Calculations on rhombohedral V2CSi (#166) with GGA-PBEsol (remark: without LO-TO splitting) yield an ω_max(Γ) of 742 1/cm.

Calculations on rhombohedral ScGaO3 (#155) with SevenNet-l3i5 (machine-learned potential) (remark: without LO-TO splitting) yield an ω_max(Γ) of 630 1/cm.

With PET-OMat-S (machine-learned potential), we obtain for Pd2AgAu (Fm-3m) (remark: without LO-TO splitting) an ω_max(Γ) of 169 1/cm.

With PET-OMat-S (machine-learned potential), we obtain for hexagonal ordered PdCoGe0.5Si0.5 (#187) (remark: not the ground state; without LO-TO splitting) an ω_max(Γ) of 313 1/cm.

With MACE-MPA-0 (machine-learned potential), we obtain for Pb2Ge3C5 (C2) (remark: without LO-TO splitting) an ω_max(Γ) of 575 1/cm.

With GGA-PBEsol, we obtain for tetragonal In3P2Sb (#119) (under 4.5 GPa) (remark: without LO-TO splitting) an ω_max(Γ) of 328 1/cm. As measured, In3P2Sb (alloy, F-43m) has a highest zone-centre phonon of 295 cm⁻¹ (film, room-temperature Raman scattering).

Calculations on rutile MgF2 (P42/mnm) with GGA-PBE (remark: without LO-TO splitting) yield an ω_max(Γ) of 493 1/cm. Experiment gives it a highest zone-centre phonon of 511.2 cm⁻¹ (rutile, single crystal, 300 K, Raman spectroscopy).

Calculations on a nanosheet of SnBi2Te4 with DFT-LDA (remark: without LO-TO splitting) yield an ω_max(Γ) of 150 1/cm.

Calculations on CsCl-type MgAg (+0.75% isotropic strain within the (111) plane) with GGA-PBEsol (remark: without LO-TO splitting) yield an ω_max(Γ) of 211 1/cm.

With GGA-PBEsol, we obtain for YB6 (Pm-3m) (remark: without LO-TO splitting) an ω_max(Γ) of 1370 1/cm.

Calculations on tetragonal gadolinium oxysulphide (Gd2O2S) (#139) with GGA-PBEsol (remark: without LO-TO splitting) yield an ω_max(Γ) of 540 1/cm.

With GGA-PBE, we obtain for alpha-cristobalite germanium(IV) oxide (remark: without LO-TO splitting) an ω_max(Γ) of 893 1/cm. Experimentally, GeO2 (rutile, P42/mnm) has a highest zone-centre phonon of 870 cm⁻¹ (single crystal, B2g, Raman).

Calculations on trigonal Ga2AlPAs2 (#156) (+2.4% uniaxial deformation along [0001], cell otherwise fixed) with GGA-PBE (remark: without LO-TO splitting) yield an ω_max(Γ) of 392 1/cm.

Calculations on trigonal In2GaN3 (#164) with PET-OMAD-S (machine-learned potential) (remark: without LO-TO splitting) yield an ω_max(Γ) of 540 1/cm.

Calculations on trigonal ordered HgS0.5Se0.5 (#156) (-3.6% isotropic strain within the (0001) plane) with PET-MAD-S 1.6 (machine-learned potential) (remark: without LO-TO splitting) yield an ω_max(Γ) of 263 1/cm.

Calculations on cubic ordered Sn0.625Si0.375 (#215) with GFN1-xTB (tight binding) (remark: without LO-TO splitting) yield an ω_max(Γ) of 354 1/cm.

With rigid-ion Morse (force field), we obtain for tetragonal zinc orthosilicate (Zn2SiO4) (#139) (remark: without LO-TO splitting) an ω_max(Γ) of 884 1/cm.

Calculations on tetragonal ordered Sr0.5Ca0.5CuBi2 (#99) with SevenNet-0 (machine-learned potential) (remark: without LO-TO splitting) yield an ω_max(Γ) of 142 1/cm.

Calculations on InGa2As2Sb (Imm2) with GGA-PBEsol (remark: without LO-TO splitting) yield an ω_max(Γ) of 255 1/cm.

Calculations on cubic ordered Sn0.125Si0.875 (#215) (-1% isotropic strain within the (001) plane) with GGA-PBE (remark: without LO-TO splitting) yield an ω_max(Γ) of 478 1/cm.

Calculations on AgScO2 (P4/mmm) with PBE+D3(BJ) (remark: without LO-TO splitting) yield an ω_max(Γ) of 529 1/cm.

Calculations on HgTe (P3221) with r²SCAN (remark: without LO-TO splitting) yield an ω_max(Γ) of 177 1/cm. In experiments on HgTe (zinc blende, F-43m), the highest zone-centre phonon is 116 cm⁻¹ (film, 1.5 K, resonant Raman scattering).

Calculations on tetragonal HfZrCN (#123) (under 3 GPa) with GGA-PBEsol (remark: without LO-TO splitting) yield an ω_max(Γ) of 558 1/cm.

With GGA-PBEsol, we obtain for orthorhombic ordered Ta0.5Nb0.5Al3 (#65) (-2.25% isotropic strain within the (010) plane) (remark: without LO-TO splitting) an ω_max(Γ) of 433 1/cm.

Calculations on trigonal IrCu2 (#164) with GGA-PBE (remark: without LO-TO splitting) yield an ω_max(Γ) of 238 1/cm.

With GFN1-xTB (tight binding), we obtain for orthorhombic ordered Si0.375Ge0.625 (#25) (-1.5% isotropic strain within the (100) plane) (remark: without LO-TO splitting) an ω_max(Γ) of 425 1/cm.

Calculations on wurtzite aluminium nitride (+1.6% uniaxial deformation along [0001], cell otherwise fixed) with r²SCAN (remark: without LO-TO splitting) yield an ω_max(Γ) of 729 1/cm. When AlN (F-43m) is measured, the highest zone-centre phonon is 646 cm⁻¹ (film, infrared spectroscopic ellipsometry).

Calculations on Pt2NiCu (P-6m2) with SevenNet-0 (machine-learned potential) (remark: without LO-TO splitting) yield an ω_max(Γ) of 234 1/cm.

With MACE-MPA-0 (machine-learned potential), we obtain for In2Al2O3S3 (R3) (remark: without LO-TO splitting) an ω_max(Γ) of 519 1/cm.

With PBE+D3, we obtain for double perovskite Cs2CuBiCl6 (#225) (remark: without LO-TO splitting) an ω_max(Γ) of 251 1/cm.

With PET-OMAD-S+D3(BJ) (machine-learned potential), we obtain for trigonal BaMg2Bi2 (#164) (remark: without LO-TO splitting) an ω_max(Γ) of 229 1/cm.

Calculations on rutile-type cobaltous fluoride with GGA-PBEsol (remark: without LO-TO splitting) yield an ω_max(Γ) of 465 1/cm.